| crystal | space group | system | functional | volume [Å³/atom] | observed |
|---|---|---|---|---|---|
| ordered Al0.25Ga0.75P | #160 | - | DFT (PBEsol) | 20.2 | - |
| LiIn3 intermetallic | #221 | - | PW91 | 24.3 | - |
| SiO2 | P6222 | - | PET-OMAD-S+D3(BJ) (machine-learned potential) | 13.7 | volume 13.23 Å³/atom (diffraction) |
| NiCuAl3 intermetallic | #156 | at a pressure of 2.5 GPa | EAM (force field) | 15.4 | - |
| Ge3HfN8Si2 | #6 | - | r2SCAN meta-GGA | 12.4 | - |
| B2 ZrRu | Pm-3m | at 10 GPa | revPBE | 16.9 | ZrRu (Pm-3m) at ambient pressure: volume 17.21 Å³/atom (diffraction) |
| ordered Hf0.5Zr0.5O2 | #115 | uniaxial strain ε = +2.4% along [001] | SevenNet-0 (machine-learned potential) | 11.7 | - |
| Ta2WCN2 | Amm2 | +2.4% biaxial strain in the (100) plane | PET-MAD-S 1.6 (machine-learned potential) | 11.2 | - |
| ordered WS0.75Se1.25 | #156 | (0001) plane strained biaxially by -2% | PET-OMat-S+D3(BJ) (machine-learned potential) | 18.5 | - |
| ordered ZnS0.5Te0.5 | #115 | - | PET-OMAD-S (machine-learned potential) | 23.4 | - |
| TaNb2N3 (tantalum niobium nitride) | #12 | at a pressure of 15 GPa | r2SCAN meta-GGA | 10.3 | - |
| TaN (tantalum nitride) | #194 | (0001) plane strained biaxially by -3% | PET-OMat-S (machine-learned potential) | 10.4 | unstrained TaN (P63/mmc): volume 9.89 Å³/atom (diffraction) |
| La2PbHfO6 (lanthanum lead hafnium oxide) | #148 | at a pressure of 3 GPa | PET-OMat-S (machine-learned potential) | 16.0 | - |
| Mn2PCl | Cm | - | DFT (PBEsol) | 14.4 | - |
| γ′-AlPt3 | - | - | DFT-LDA | 14.3 | - |
| NaC | I41/acd | +2.25% biaxial strain in the (001) plane | DFT (PBE) | 18.7 | unstrained NaC (I41/acd): volume 18.12 Å³/atom (diffraction) |